Simulation summary

With r2SCAN meta-GGA, we obtain for Li3Pt4Ge (space group Cmmm, orthorhombic) a rigidity modulus of 70 GPa and an E-modulus of 183 GPa. Calculations on Nb2Ge (space group Fddd, orthorhombic) with r2SCAN meta-GGA yield a rigidity modulus of 97 GPa and an E-modulus of 248 GPa. Calculations on the (001) surface plane of Cs2Ag3 (space group Immm, orthorhombic) with GGA-PBEsol yield a surface energy γ of 0.12 J/m2. With r2SCAN meta-GGA, we obtain for Ge2ON2 (space group P-62m, hexagonal) a V/N of 17.1 Å3/atom. Measurements on Ge2ON2 (Cmc21) find a volume of 13.68 Å³/atom (diffraction).